RbPdO6Br in P312 by SevenNet-0+D3(BJ) (machine-learned potential) => shear modulus (Hill average) 21.42 GPa, Young's modulus (Hill average) 56.28 GPa, elastic constant C11 125.4 GPa, elastic constant C12 68.55 GPa, elastic constant C13 21.43 GPa, elastic constant C33 50.62 GPa
CaTlO₆I in No. 149 by PBEsol+D3 => shear modulus (Hill average) 36.03 GPa, Young's modulus (Hill average) 94.78 GPa, elastic constant C11 180.8 GPa, elastic constant C12 107.6 GPa, elastic constant C13 50.31 GPa
Zr₂InC in No. 160 by PET-OMAD-S (machine-learned potential) => shear modulus (Hill average) 70.43 GPa, Young's modulus (Hill average) 174.2 GPa, elastic constant C11 217.4 GPa, elastic constant C12 63.15 GPa, elastic constant C13 56.65 GPa, elastic constant C33 204.2 GPa
Sr in No. 225 by r2SCAN meta-GGA => shear modulus (Hill average) 5.87 GPa, Young's modulus (Hill average) 15.17 GPa, elastic constant C11 15.17 GPa, elastic constant C12 10.58 GPa, elastic constant C44 10.81 GPa, Poisson's ratio (Hill average) 0.291; vs experiment: shear modulus 6.03 GPa, Young's modulus 15.69 GPa (fcc), C11 14.7 GPa (single crystal, 298 K), C12 9.9 GPa (single crystal, 298 K), C44 9.9 GPa (from measured phonon spectra), Poisson's ratio 0.28 (α (A1), 298 K)
CuGaSn in No. 216 by PET-OMAD-S (machine-learned potential) => shear modulus (Hill average) 15.45 GPa, Young's modulus (Hill average) 43.29 GPa, elastic constant C11 103.4 GPa, elastic constant C12 57.81 GPa, elastic constant C44 11.86 GPa, Poisson's ratio (Hill average) 0.401
Sr₂CdO₃ in No. 44 by SevenNet-l3i5 (machine-learned potential) => shear modulus (Hill average) 44.70 GPa, Young's modulus (Hill average) 111.2 GPa, Poisson's ratio (Hill average) 0.244, longitudinal speed of sound in a polycrystal 4.846 km/s, transverse speed of sound in a polycrystal 2.819 km/s, elastic Debye temperature 365.6 K
CoPt₃ in No. 12 by MEAM (force field) => shear modulus (Hill average) 73.82 GPa, Young's modulus (Hill average) 202.1 GPa, Poisson's ratio (Hill average) 0.369, longitudinal speed of sound in a polycrystal 4.370 km/s, transverse speed of sound in a polycrystal 1.990 km/s, elastic Debye temperature 274.9 K
BeGa2Te3Se in P1 by PET-OMAD-S (machine-learned potential) => shear modulus (Hill average) 25.20 GPa, Young's modulus (Hill average) 62.02 GPa, highest zone-centre vibration of the computed cell 475.8 cm⁻¹, Poisson's ratio (Hill average) 0.230, longitudinal speed of sound in a polycrystal 3.616 km/s, transverse speed of sound in a polycrystal 2.140 km/s
Fe₅Al₂ in No. 166 by SevenNet-0 (machine-learned potential) => shear modulus (Hill average) 52.68 GPa, Young's modulus (Hill average) 140.5 GPa, elastic constant C11 222.2 GPa, elastic constant C12 85.89 GPa, elastic constant C13 91.64 GPa, elastic constant C33 297.3 GPa
Rb₂HgBr₃Cl in No. 8 by DFT (PBEsol) => shear modulus (Hill average) 6.58 GPa, Young's modulus (Hill average) 17.62 GPa, Poisson's ratio (Hill average) 0.339, longitudinal speed of sound in a polycrystal 2.455 km/s, transverse speed of sound in a polycrystal 1.212 km/s
Cd₃Hg₃SeTe₅ in No. 25 by Stillinger-Weber (force field) => shear modulus (Hill average) 17.92 GPa, Young's modulus (Hill average) 47.32 GPa, Poisson's ratio (Hill average) 0.321, longitudinal speed of sound in a polycrystal 3.116 km/s, transverse speed of sound in a polycrystal 1.601 km/s, elastic Debye temperature 166.8 K
TaNb₃Ni₄Ga₄ in No. 215 by SevenNet-l3i5 (machine-learned potential) => shear modulus (Hill average) 25.56 GPa, Young's modulus (Hill average) 73.08 GPa, highest zone-centre vibration of the computed cell 255.0 cm⁻¹, energy of mixing from TaNiGa and NbNiGa in the F-43m structure -1.608 meV/atom, Poisson's ratio (Hill average) 0.429, longitudinal speed of sound in a polycrystal 4.915 km/s